According to MACE-MPA-0 (machine-learned potential), LaTeSe2O (P4/nmm, No. 129) (+1.5% (001) biaxial strain) has a V/N of 24.4 Å³/atom.
According to r2SCAN meta-GGA, Ca2CoPtN (P4/mmm, No. 123) has a V/N of 17.2 Å³/atom.
At the HSE06 hybrid DFT level, Au2Bi3 (P63/mmc, No. 194) shows a V/N of 27.3 Å³/atom.
According to PET-OMat-S (machine-learned potential), MgHgS2 (Cm, No. 8) (-1% (001) biaxial strain) has a V/N of 24.7 Å³/atom.
According to r2SCAN meta-GGA, Mg4NiPtS8 (C2/m, No. 12) (ε_[100] = -1.6%, uniaxial) has a V/N of 19.3 Å³/atom.
At the HSE06 hybrid DFT level, TaZr4W5 (P4/mmm, No. 123) shows a V/N of 18.2 Å³/atom.
According to DFT (PBEsol), Ba2HgAs2 (Cmc21, No. 36) (-1.6% (001) biaxial strain) has a V/N of 30.9 Å³/atom.
According to DFT (PBEsol), Ir3RuCu2 (P4mm, No. 99) has a V/N of 13.1 Å³/atom.
At the MS1 level, CaCu4In (F-43m, No. 216) (pressure: 4 GPa) shows a V/N of 14.8 Å³/atom.
At the MACE-MPA-0 (machine-learned potential) level, Cu3In (Pmmn, No. 59) shows a V/N of 14.4 Å³/atom.
At the rVV10 level, C6H6IP (P21/m, No. 11) (ε_[010] = -0.8%, uniaxial) shows a V/N of 13.0 Å³/atom.
Experimentally, MgMoO4 (C2/m) has a volume of 13.23 Å³/atom (293 K, diffraction). According to rVV10, MgMoO4 (C2/c, No. 15) has a V/N of 12.1 Å³/atom.
According to r2SCAN meta-GGA, Sc4ZrTaCo6 (I4/mmm, No. 139) has a V/N of 15.6 Å³/atom.
According to LAK, NbRuFeIn (F-43m) has a V/N of 15.8 Å³/atom.
According to r2SCAN meta-GGA, MoRh2Al3 (P4/mmm, No. 123) has a V/N of 13.8 Å³/atom.
According to r2SCAN meta-GGA, Sc5Zn4Al (P4/mmm, No. 123) has a V/N of 18.6 Å³/atom.
At the DFT (PBEsol) level, BaAuN (C2/c, No. 15) shows a V/N of 22.2 Å³/atom.
At the MACE-MPA-0 (machine-learned potential) level, Pb4Cu4TeSSe4 (P-1) (+2.4% biaxial strain in the (100) plane) shows a V/N of 24.8 Å³/atom.
At the DFT (PBEsol) level, MgCdTe2 (P1, No. 1) (Cm chemical order, 58% hetero-pairs) shows a V/N of 33.8 Å³/atom.
At the HSE06 hybrid DFT level, Cd5ZnS2Te4 (Cm, No. 8) shows a V/N of 30.7 Å³/atom.
According to r2SCAN meta-GGA, Zn2GeTiP4 (I-4, No. 82) has a V/N of 20.5 Å³/atom.
According to SevenNet-0 (machine-learned potential), Ti2TaNbCo12 (P4/mmm, No. 123) (ε_[100] = -1.6%, uniaxial) has a V/N of 11.8 Å³/atom.
At the rev-vdW-DF2 level, VPt2S2Se4 (P-3m1) (spins ferromagnetic) shows a V/N of 19.9 Å³/atom.
Measurements on unstrained CaZrO3 (Pnma) find a volume of 12.87 Å³/atom (diffraction). According to r2SCAN meta-GGA, orthorhombic CaZrO3 (Pnma) (+0.8% biaxial strain in the (010) plane) has a V/N of 13.1 Å³/atom.
At the DFT-LDA level, Cd3SnSeTe3 (R3m) shows a V/N of 25.8 Å³/atom.
As measured, C2HgN2 (I-42d) at ambient pressure has a volume of 20.64 Å³/atom (diffraction). According to PET-OMat-S+D3(BJ) (machine-learned potential), C2HgN2 (I-42d, No. 122) (pressure: 6 GPa) has a V/N of 15.9 Å³/atom.
According to EAM (force field), Co6PtNi (C2/m, No. 12) (ε_[100] = +1.2%, uniaxial) has a V/N of 11.5 Å³/atom.
According to r2SCAN meta-GGA, Zn3Al2Se6 (R3, No. 146) has a V/N of 23.9 Å³/atom.
At the BEEF-vdW level, CdLi5 (P-62m, No. 189) shows a V/N of 18.8 Å³/atom.
According to DFT (PBEsol), Nb3CrAl2C2 (P3m1, No. 156) has a V/N of 13.5 Å³/atom.
At the r2SCAN meta-GGA level, CaNi2GeSi (P4/nmm, No. 129) shows a V/N of 15.5 Å³/atom.
At the AM05 level, Ca2Ni3 (P-3m1, No. 164) shows a V/N of 21.8 Å³/atom.